formula	symmetry	system	method	remark	result	observed
CNV2	P3m1	on the lattice of Nb2CN	optB88-vdW	-	N(E) within ~0.2 eV of EF 1.095 states/eV per atom; ⟨vF⟩ 1.450 10⁵ m/s; near-EF spin polarization 57.08 %; maximum spin magnetic moment on a single atom 1.737 μ_B	-
nickeline (NiAs)	P63/mmc	at 2 GPa	PBEsol	-	N(E) within ~0.2 eV of EF 0.542 states/eV per atom; ⟨vF⟩ 5.918 10⁵ m/s; VRH shear modulus G 55.09 GPa; Young's modulus (Voigt–Reuss–Hill average) 148.6 GPa; elastic stiffness c11 224.8 GPa; elastic stiffness c12 144.5 GPa	-
fluorite-type PtSn2	-	+3% uniaxial strain along [111]	PBE	-	N(E) within ~0.2 eV of EF 0.352 states/eV per atom; ⟨vF⟩ 8.609 10⁵ m/s	-
Ru2GeSi	P4/mmm	-	PBEsol	-	N(E) within ~0.2 eV of EF 0.148 states/eV per atom; ħω_p (directional average) 5.887 eV; in-plane Drude plasma frequency 6.157 eV; Drude plasma frequency for light polarized along c 5.307 eV; ⟨ρλ⟩ (orientational average) 15.21 10⁻¹⁶ Ω m²; in-plane ρ0 × λ (⊥ c) 14.15 10⁻¹⁶ Ω m²	-
δ′-niobium(III) nitride	-	at 8 GPa	PBEsol	-	N(E) within ~0.2 eV of EF 0.195 states/eV per atom; ⟨vF⟩ 4.896 10⁵ m/s; ħω_p (directional average) 3.572 eV; in-plane Drude plasma frequency 3.333 eV; Drude plasma frequency for light polarized along c 4.007 eV; ⟨ρλ⟩ (orientational average) 20.23 10⁻¹⁶ Ω m²	NbN (Fm-3m): plasma energy = 10.6 eV (film, ellipsometry), plasma energy = 7.17 eV (film, 295 K, Drude-Lorentz fit to published optical spectra)
Al3CuPt	P3m1	-	PW91	-	N(E) within ~0.2 eV of EF 0.206 states/eV per atom	-
gamma-titanium monoaluminide	P4/mmm	-	PBE	-	N(E) within ~0.2 eV of EF 0.897 states/eV per atom; ⟨vF⟩ 3.699 10⁵ m/s	-
NiCuAl2	R3m	-	PBEsol	-	N(E) within ~0.2 eV of EF 0.460 states/eV per atom; VRH shear modulus G 54.35 GPa; Young's modulus (Voigt–Reuss–Hill average) 142.4 GPa; elastic stiffness c11 181.4 GPa; elastic stiffness c12 94.22 GPa; elastic stiffness c13 80.23 GPa	-
delta-TiH2	Fm-3m	-	PBEsol	-	N(E) within ~0.2 eV of EF 0.562 states/eV per atom; ⟨vF⟩ 1.948 10⁵ m/s; ħω_p (directional average) 2.942 eV; ⟨ρλ⟩ (orientational average) 10.73 10⁻¹⁶ Ω m²	-
L12 Ni3Ge	Pm-3m	+2.4% uniaxial strain along [111]	PBE	doubtful	N(E) within ~0.2 eV of EF 0.505 states/eV per atom	-
InGaAsSb	P4mm	-	AM05	-	N(E) within ~0.2 eV of EF 0.370 states/eV per atom; ⟨vF⟩ 8.016 10⁵ m/s	-
titanium diboride	P6/mmm	on the lattice of ZrB2	BLYP	-	N(E) within ~0.2 eV of EF 0.170 states/eV per atom; ⟨vF⟩ 3.985 10⁵ m/s	-
beta-LiAl	Fd-3m	-3% uniaxial strain along [111]	r²SCAN	-	N(E) within ~0.2 eV of EF 0.134 states/eV per atom; ħω_p (directional average) 2.760 eV; Drude plasma frequency for light polarized along c 2.318 eV; ⟨ρλ⟩ (orientational average) 42.04 10⁻¹⁶ Ω m²; in-plane ρ0 × λ (⊥ c) 35.81 10⁻¹⁶ Ω m²; ρ0λ along c 64.44 10⁻¹⁶ Ω m²	-
D022 niobium trialuminide	I4/mmm	-	WC	-	N(E) within ~0.2 eV of EF 0.133 states/eV per atom	-
antiperovskite Sc3InC	Pm-3m	-	revTPSS	doubtful	N(E) within ~0.2 eV of EF 0.136 states/eV per atom	-
CsCl-type AlIr	-	-	LDA	doubtful	N(E) within ~0.2 eV of EF 0.277 states/eV per atom	-
cubic Laves phase CaPt2	-	-	PBEsol	-	N(E) within ~0.2 eV of EF 0.709 states/eV per atom; ħω_p (directional average) 4.813 eV; ⟨ρλ⟩ (orientational average) 10.81 10⁻¹⁶ Ω m²	-
fluorite-type LuH2	Fm-3m	-	revPBE	-	N(E) within ~0.2 eV of EF 0.190 states/eV per atom; ⟨vF⟩ 7.262 10⁵ m/s	-
L12 LaTl3	Pm-3m	-	PBEsol	-	N(E) within ~0.2 eV of EF 0.534 states/eV per atom; VRH shear modulus G 24.52 GPa; Young's modulus (Voigt–Reuss–Hill average) 63.96 GPa; elastic stiffness c11 80.18 GPa; elastic stiffness c12 41.55 GPa; elastic stiffness c44 28.76 GPa	-
osmium(IV) oxide	P42/mnm	+3% biaxial strain in the (001) plane	PBE	-	N(E) within ~0.2 eV of EF 0.630 states/eV per atom	-
LiMg2P2	I4/mmm	-	PBE	-	N(E) within ~0.2 eV of EF 0.377 states/eV per atom	-
CdO	Fm-3m	-	PBE	doubtful	N(E) within ~0.2 eV of EF 0.039 states/eV per atom	-
hcp titanium	-	-1.6% biaxial strain in the (0001) plane	WC	-	N(E) within ~0.2 eV of EF 1.052 states/eV per atom; ⟨vF⟩ 2.770 10⁵ m/s; E(ε) − E(0) 5.525 meV atom⁻¹; ⟨σ∥⟩ (tension positive) -3.458 GPa	-
silver subfluoride (Ag2F)	P-3m1	+1% uniaxial strain along [1-100]	r²SCAN	-	N(E) within ~0.2 eV of EF 0.113 states/eV per atom; ħω_p (directional average) 4.772 eV; ⟨ρλ⟩ (orientational average) 23.48 10⁻¹⁶ Ω m²; E(ε) − E(0) 0.246 meV atom⁻¹; uniaxial stress (tension positive) 0.560 GPa	-
B2 AgSc	Pm-3m	-	PBEsol	-	N(E) within ~0.2 eV of EF 0.844 states/eV per atom; ⟨vF⟩ 4.382 10⁵ m/s; VRH shear modulus G 34.57 GPa; Young's modulus (Voigt–Reuss–Hill average) 92.16 GPa; elastic stiffness c11 119.3 GPa; elastic stiffness c12 78.33 GPa	-
PdSr	Cmcm	on the lattice of LaPd	PBEsol	-	N(E) within ~0.2 eV of EF 0.224 states/eV per atom; ⟨vF⟩ 3.222 10⁵ m/s	-
AuCu3-type In3Y	Pm-3m	at 4 GPa	r²SCAN	-	N(E) within ~0.2 eV of EF 0.424 states/eV per atom	-
Heusler AlPd2Sc	-	on the lattice of ScPd2Ga	PBEsol	-	N(E) within ~0.2 eV of EF 0.474 states/eV per atom; ⟨vF⟩ 6.341 10⁵ m/s	-
body-centered cubic elemental potassium	-	-	PBE+D3(BJ)	-	N(E) within ~0.2 eV of EF 0.725 states/eV per atom; ⟨vF⟩ 8.383 10⁵ m/s; ħω_p (directional average) 4.283 eV; ⟨ρλ⟩ (orientational average) 21.30 10⁻¹⁶ Ω m²	plasma energy = 3.9 eV
Cu2HfTa	P-6m2	-	WC	-	N(E) within ~0.2 eV of EF 0.815 states/eV per atom; ⟨vF⟩ 2.948 10⁵ m/s	-
B20 PtAl	P213	at 1.5 GPa	r²SCAN	-	N(E) within ~0.2 eV of EF 0.155 states/eV per atom	-
C3Si2W	P3m1	-	r²SCAN	-	N(E) within ~0.2 eV of EF 0.244 states/eV per atom; ħω_p (directional average) 2.790 eV; in-plane Drude plasma frequency 3.180 eV; Drude plasma frequency for light polarized along c 1.765 eV; ⟨ρλ⟩ (orientational average) 24.22 10⁻¹⁶ Ω m²; in-plane ρ0 × λ (⊥ c) 19.04 10⁻¹⁶ Ω m²	-